Calculated properties

When cesium zirconium vanadium fluoride (CsZrVF<sub>7</sub>) (space group Cmcm) is calculated with r²SCAN, the calculated smallest valence-to-conduction band separation at the same k-point is 1.92 eV.
We ran HSE06 on LaB<sub>3</sub>O<sub>6</sub> (space group C2) and found that its calculated smallest valence-to-conduction band separation at the same k-point is 7.11 eV, its ρ is 3.94 g/cm^3 and its formation energy ΔE<sub>cp</sub> relative to the most competing phases is 40 meV per atom. In experiments on LaB3O6 (C2/c), the density is 4.219 g/cm³ (single crystal, calculated from X-ray cell).
We ran HSE06 on rubidium niobium sulfide (Rb<sub>3</sub>NbS<sub>4</sub>) (space group I-43m) and found that its calculated smallest valence-to-conduction band separation at the same k-point is 3.22 eV.
We ran r2SCANh on Ag<sub>3</sub>PS<sub>4</sub> (space group Pmn2<sub>1</sub>) and found that its calculated smallest valence-to-conduction band separation at the same k-point is 2.20 eV, its ρ is 4.66 g/cm^3 and its formation energy ΔE<sub>cp</sub> relative to the most competing phases is -23 meV per atom. Measurements on it find an optical gap of 2.43 eV (at room temperature, by diffuse reflectance).
When CuAu-type CuGaSe<sub>2</sub> is calculated with HSE06, the calculated smallest valence-to-conduction band separation at the same k-point is 0.95 eV. Experimentally, CuGaSe2 (I-42d) has a band gap of 1.6 eV.
We ran r²SCAN on SrPb<sub>2</sub>(PF<sub>6</sub>)F<sub>5</sub> (space group P1) and found that its calculated smallest valence-to-conduction band separation at the same k-point is 5.60 eV.
We ran r2SCAN+U on Li2AlMoO4 (space group P2/c) and found that its calculated smallest valence-to-conduction band separation at the same k-point is 4.20 eV.
When silver lead selenide (Ag<sub>2</sub>Pb<sub>3</sub>Se<sub>4</sub>) (space group R-3m) is calculated with HSE06, the calculated smallest valence-to-conduction band separation at the same k-point is 0.65 eV and the calculated band gap in the presence of spin-orbit coupling is 0.18 eV.
When ZnPt(CN)<sub>4</sub> (space group P4<sub>2</sub>/mcm) is calculated with HSE06, the calculated smallest valence-to-conduction band separation at the same k-point is 5.58 eV.
We ran HSE06 on Ge2SeS (space group Pmc21) and found that its calculated smallest valence-to-conduction band separation at the same k-point is 1.61 eV. Measurements on Ge2SeS (alloy, Pnma) find a smallest direct gap of 1.38 eV (polarised absorption and photoreflectance).
When Re<sub>3</sub>S<sub>2</sub>I<sub>3</sub>Br<sub>2</sub> (space group P-1) (no spin) is calculated with PBE, the calculated smallest valence-to-conduction band separation at the same k-point is 1.51 eV.
We ran HSE06 on WSeS (space group P-3m1) and found that its calculated smallest valence-to-conduction band separation at the same k-point is 2.14 eV. When WSeS (alloy, P63/mmc) is measured, the optical gap is 1.77 eV (1 layer, micro-photoluminescence peak).
We ran r2SCAN+U on potassium molybdenum bromide (K<sub>2</sub>MoBr<sub>6</sub>) (space group I4/m) and found that its calculated smallest valence-to-conduction band separation at the same k-point is 1.15 eV.
When potassium niobium oxide (KNbO<sub>2</sub>) (space group P6<sub>3</sub>/mmc) is calculated with HSEsol, the calculated smallest valence-to-conduction band separation at the same k-point is 2.31 eV, the ρ is 5.59 g/cm^3 and the formation energy ΔE<sub>cp</sub> relative to the most competing phases is -12 meV per atom.
We ran HSE06 on lithium thallium tungsten oxide (LiTlWO<sub>4</sub>) (space group F-43m) and found that its calculated smallest valence-to-conduction band separation at the same k-point is 5.26 eV.
We ran HSE06 on Ho<sub>5</sub>O<sub>5</sub>Br<sub>3</sub>Cl<sub>2</sub> (space group C2/m) (remark: 4f levels left out) and found that its calculated smallest valence-to-conduction band separation at the same k-point is 5.26 eV.
When RbMn3CrS4 (space group P2) is calculated with r²SCAN, the calculated smallest valence-to-conduction band separation at the same k-point is 1.17 eV.
When Li<sub>5</sub>SiN<sub>3</sub> (space group Imm2) is calculated with HSE06, the calculated smallest valence-to-conduction band separation at the same k-point is 3.64 eV.
When Mo(OH)<sub>3</sub> (space group P-6) is calculated with r2SCAN+rVV10, the calculated smallest valence-to-conduction band separation at the same k-point is 2.34 eV.
We ran HSE06 on RbSnClF2 (space group Cm) and found that its calculated smallest valence-to-conduction band separation at the same k-point is 4.60 eV.
We ran HSE06 on GeSi<sub>2</sub>O<sub>6</sub> (space group I-42m) and found that its calculated smallest valence-to-conduction band separation at the same k-point is 6.93 eV.
We ran HSE06 on Na<sub>2</sub>(N<sub>3</sub>)F (space group C2/m) and found that its calculated smallest valence-to-conduction band separation at the same k-point is 5.39 eV.
We ran HSE06 on potassium niobium chloride (KNbCl<sub>6</sub>) (space group I-4) and found that its calculated smallest valence-to-conduction band separation at the same k-point is 3.33 eV.
We ran HSE06 on potassium actinium tantalum oxide (K<sub>3</sub>Ac<sub>2</sub>Ta<sub>3</sub>O<sub>12</sub>) (space group R3) and found that its calculated smallest valence-to-conduction band separation at the same k-point is 4.99 eV, its ρ is 7.26 g/cm^3 and its formation energy ΔE<sub>cp</sub> relative to the most competing phases is 77 meV per atom.